At the DFT (PBE) level, TiZrSr2O6 in Pmm2, no. 25 (on the lattice of Ba2ZrTiO6) shows a mean nearest-neighbor separation of 2.098 Å and a ⟨d⟩ from the Sr site to its 12 NNs of 2.951 Å.
According to r2SCAN meta-GGA, CaFeSi2O6 in C2/c (-0.75% uniaxial strain along [001]) has a V/N of 11.2 Å3/atom. Experimentally, unstrained CaFeSi2O6 (C2/c) has a volume of 11.35 Å³/atom (diffraction).
At the MACE-MPA-0 (machine-learned potential) level, Al2BiScO6 in R32, no. 155 (remark: without LO-TO splitting) shows a highest optical phonon frequency at Γ of 732 cm⁻¹.
At the r2SCANh level, Ba2TiZrO6 in P4/mmm (on the lattice of Pb2TiZrO6) shows a computed lowest direct bandgap of 3.646 eV.
At the PET-OMat-S+D3(BJ) (machine-learned potential) level, MoW3Se8 in Pmm2, no. 25 (-3% uniaxial strain along [010]) shows an elastic strain energy of 3.904 meV per atom and a uniaxial stress (tension positive) of -2.267 GPa.
At the PBE+D3(BJ) level, thallium gallium sulfide (TlGaS2) in P3m1, no. 156 shows a ΔE_f of -0.40 eV/atom.
According to rigid-ion Morse (force field), Sn3SiO8 in R-3, no. 148 (-0.5% biaxial strain in the (0001) plane) has an elastic strain energy of 0.928 meV per atom and a mean biaxial stress (tension positive) of -2.917 GPa.
At the DFT (PBEsol) level, Nb4CN3 in Cm, no. 8 shows a DOS near E_F (about ±0.4 eV) of 0.340 states/eV per atom.
According to r2SCAN+rVV10, PdZrSi2 in Pmn2_1, no. 31 (remark: doubtful: it includes the strain energy of another functional's geometry) has a ΔE_f of -0.66 eV/atom.
At the DFT-LDA level, Ta2NbHf2C5 in Imm2, no. 44 shows a DOS near E_F (about ±0.2 eV) of 0.313 states/eV per atom.
According to MACE-MPA-0 (machine-learned potential), NbTaCs2O6 in P4/mmm, no. 123 (remark: without LO-TO splitting) has a highest optical phonon frequency at Γ of 664 cm⁻¹.
According to PET-OMat-S (machine-learned potential), Co8NbTa3 in R3m, no. 160 (+3% biaxial strain in the (0001) plane) has an elastic strain energy of 27.81 meV per atom and a mean biaxial stress (tension positive) of 11.25 GPa.
According to PBEsol+D3, AlGaSbAs in R3m, no. 160 has a V/N of 25.3 Å3/atom.
According to DFT (PBE), NbTi2MoC4 in Cmm2 has a DOS near E_F (about ±0.2 eV) of 0.814 states/eV per atom.
According to DFT (PBE), CdPbAs2 in P-4m2 (at 8 GPa) has a DOS near E_F (about ±0.2 eV) of 0.111 states/eV per atom.
According to DFT (PBEsol), Au2CoIn in P3m1 (on the lattice of Au2AgIn) has a net magnetization of 0.42 Bohr magnetons per atom.
At the DFT (PBE) level, MgZn2S2Te in Imm2 (remark: doubtful) shows a static dielectric constant of 9.7.
According to DFT-LDA, boron subphosphide (B6P) in R-3m, no. 166 (at 6 GPa) has a softest optical mode frequency at q = 0 (negative if unstable) of 332.3 cm⁻¹.
According to DFT (PBEsol), monoclinic indium germanate (-2% uniaxial strain along [010]) has a maximum distance from In to its first-shell neighbors of 2.223 Å and an avg. transverse strain ε_T of 0.668 %.
According to DFT (PBEsol), B2 AuLu (+3% biaxial strain in the (001) plane) (remark: doubtful) has an elastic strain energy of 10.08 meV per atom.
According to vdW-DF-cx, C2GeSi in C2/m has a V/N of 12.2 Å3/atom.
According to DFT-LDA, B2NP in R3m, no. 160 (-0.8% biaxial strain in the (0001) plane) has an elastic strain energy of 1.965 meV per atom and a mean biaxial stress (tension positive) of -4.382 GPa.
According to PBE+D3(BJ), cubic LaAlO3 in Pm-3m (+1% biaxial strain in the (001) plane) has a m_e* of 0.55 m_e.
According to DFT (PBEsol), cubic HfO2 in Fm-3m has a V/N of 10.7 Å3/atom. Experimentally, HfO2 (Fm-3m) has a volume of 11.15 Å³/atom (diffraction).
According to r2SCAN meta-GGA, TaC in F-43m (remark: without LO-TO splitting) has a highest optical phonon frequency at Γ of 642 cm⁻¹.
At the DFT (PBEsol) level, Co3Ti3GeSi2 in P-62m, no. 189 (at 12 GPa) shows a unit-cell parameter a of 5.864 Å, a c lattice constant of 3.673 Å, a density of 6.820 g/cm3, a mean nearest-neighbor separation of 2.352 Å, a shortest Co–neighbor distance in the first coordination shell of 2.252 Å and a maximum distance from Co to its first-shell neighbors of 2.898 Å.
At the DFT-LDA level, silicon carbide (SiC) in Ama2, no. 40 shows a V/N of 10.8 Å3/atom. When SiC (51-layer polytype, R3m) is measured, the volume is 10.34 Å³/atom (diffraction).
According to vdW-DF2, Nb2LiNaO6 in R3, no. 146 (remark: doubtful: it includes the strain energy of another functional's geometry) has a ΔE_f of -2.87 eV/atom.
According to DFT (PBEsol), AlGa3N4 in Pm, no. 6 (-3% biaxial strain in the (001) plane) has a unit-cell parameter a of 4.987 Å, a cell parameter along the b axis of 3.069 Å, a c lattice constant of 5.589 Å, a density of 5.672 g/cm3, a mean nearest-neighbor separation of 1.894 Å and a shortest Ga–neighbor distance in the first coordination shell of 1.912 Å.
According to PET-OMat-S (machine-learned potential), Nb6AlIn in Pm-3 has a G_H of 18.79 GPa, an E_Hill of 53.98 GPa, a single-crystal elastic constant C11 of 192.1 GPa, a single-crystal elastic constant C12 of 116.2 GPa, a single-crystal elastic constant C44 of 11.24 GPa and a Poisson's ratio from the Hill-averaged bulk and shear moduli of 0.436.
At the GW (G0W0@PBE) level, Mg2PCl in R3m, no. 160 shows a computed VBM–CBM gap of 1.12 eV.
At the GFN1-xTB (tight binding) level, MoW6 in Fmmm, no. 69 (+1% biaxial strain in the (010) plane) shows an elastic strain energy of 4.715 meV per atom and a mean biaxial stress (tension positive) of 4.313 GPa.